Pb3TeO4I2 [Amm2], (010) surface, 8.6 Å film | r²SCAN+rVV10 | valence band maximum below the vacuum level: 6.17 eV
SnSeTe [P2_1/m] | r²SCAN+rVV10 | density of electronic states g(E) within roughly 0.4 eV on either side of the Fermi level: 0.245 states/eV per atom
Sn5In2Ir5 [I4mm], point defect V_Sn^0 (site 1 of 2), 36-atom cell, from the pure elements | r2SCAN meta-GGA | energy of formation: 3.04 eV
Ag2Pd9Mo [P4/mmm], point defect V_Pd^0 (site 1 of 4), 24-atom cell | r2SCAN meta-GGA | density of electronic states g(E) within roughly 0.4 eV on either side of the Fermi level: 0.900 states/eV per atom
ordered Ga0.5Al0.5P0.5Sb0.5 [Cm], (010) surface, 6.1 Å film | HISS | electron affinity: 4.34 eV
CaW2B6 [Immm], neutral B vacancy (3-fold site), 27-atom cell | r2SCAN meta-GGA | density of electronic states g(E) within roughly 0.4 eV on either side of the Fermi level: 0.298 states/eV per atom
SrZnO2 [Cmcm] | GGA-PBEsol | calculated energy gap: 2.12 eV; vs observed: SrZnO2 (Pnma): band gap 3.95 eV (nanostructure, optical absorption edge)
Al5Co2Ti [I4/mmm], point defect C_i^0, 32-atom cell, from the pure elements | vdW-DF2 (remark: doubtful: it includes the strain energy of another functional's geometry) | energy of formation: 0.42 eV